Calculations on Os2TiAl [Fm-3m] with r2SCAN yield a cell volume per atom of 14.1 Å³/atom. With r2SCAN, we obtain for ThTl [Fm-3m] a cell volume per atom of 33.2 Å³/atom. Experiment gives ThTl (Pbcm) a volume of 29.21 Å³/atom (diffraction). Calculations on MnRhIrSi [R-3m] with PBE yield a cell volume per atom of 13.5 Å³/atom. Calculations on trigonal Rb₂Zn₄As₃H [#164] with r2SCAN+D3 yield a cell volume per atom of 22.8 Å³/atom.